TaMoN in P4/nmm / PBE / calculated Eg: 0.00 eV
tetragonal hafnium tin selenide (HfSnSe4) in I41/a, no. 88, (001) face, 13.7 Å thick layer / PBE / calculated Eg: 0.00 eV
ordered GaTe0.5Se0.5, atomically thin sheet / HSEsol / calculated Eg: 1.94 eV
yttrium scandium indium nitride (Y3Sc2InN6), (010)-oriented slab, t_film ≈ 7 Å, surface ∥ parent {110}_tet, Al replacing the outermost Y / HSE06 (remark: doubtful: the step to a band edge, which was taken from another method's bands, may not hold here) / calculated Eg: 0.97 eV
monoclinic hafnium titanium tin sulfide (HfTiSn2S8) in C2/m, no. 12 / HSEsol / calculated Eg: 0.82 eV
orthorhombic copper titanium germanide (CuTiGe) in Cmcm, no. 63, (100) face, 3.8 Å thick layer / PBE / calculated Eg: 0.00 eV
Al2PAs in P3m1, (11-20) surface, 9.8 Å film / PBEsol / calculated Eg: 1.63 eV
alpha-cristobalite GeO2 (001) surface in P41212, no. 92, 14.4 Å thick layer / PBEsol / calculated Eg: 2.11 eV; vs observed: bulk GeO2 (rutile, P42/mnm): band gap = 4.6 eV
orthorhombic ordered CuCl0.5Br0.5 (010) surface in Pmc21, no. 26, 13.2 Å thick layer / PBE / calculated Eg: 0.97 eV
monoclinic Bi3SbTe6 in Cm, no. 8, atomically thin sheet, number of layers: 2 / r2SCAN+D4 / calculated Eg: 0.69 eV
Heusler LuCu2In (110) surface, 9.3 Å thick layer / PBE / calculated Eg: 0.00 eV
monoclinic GeSiN2O in Cm, no. 8 / mBJ / calculated Eg: 5.39 eV
orthorhombic lutetium titanium boride (LuTiB4) in Immm, no. 71 / TPSS / calculated Eg: 0.00 eV
2H-CuInO2 in P63/mmc, no. 194 / HSEsol / calculated Eg: 1.47 eV
β-ZrNCl / LDA (VWN) / calculated Eg: 1.70 eV; vs observed: band gap = 3.0 eV
ferroelectric orthorhombic HfO2 (100) surface, 5.2 Å thick layer / HSEsol (remark: doubtful: the cells may differ in a second way, such as a distortion that only some of them made, so their differences needn't come from the stated change) / calculated Eg: 5.57 eV; vs observed: bulk HfO2 (phase not stated): band gap = 5.8 eV (approximate)
L12 MgAg3 in Pm-3m, (111) surface, 4.7 Å film / WC / calculated Eg: 0.00 eV
TiO2-B (001) surface, 6.3 Å thick layer / PBEsol / calculated Eg: 2.54 eV; vs observed: TiO2 (TiO2 (B), C2/m): band gap = 3.0 eV (n-type)
monoclinic aluminum gallium niobium nitride (AlGa2Nb3N8) in Pm, no. 6 / r2SCAN / calculated Eg: 1.91 eV
cubic SrF2 in Fm-3m, (111) surface, 16.9 Å film / rev-vdW-DF2 / calculated Eg: 6.19 eV
ZrO2 in Pca21 / TPSS / calculated Eg: 3.96 eV; vs observed: ZrO2 (phase not stated): band gap = 5.8 eV
Bi2Br2ClI3, sheet / PBE / calculated Eg: 2.71 eV
orthorhombic aluminum tantalum niobium oxide (Al4Ta3NbO16) in Immm, no. 71 / HSE06@PBE / calculated Eg: 3.64 eV
orthorhombic molybdenum tungsten oxide (MoW2O9) in Cmmm, no. 65 / PBEsol / calculated Eg: 0.26 eV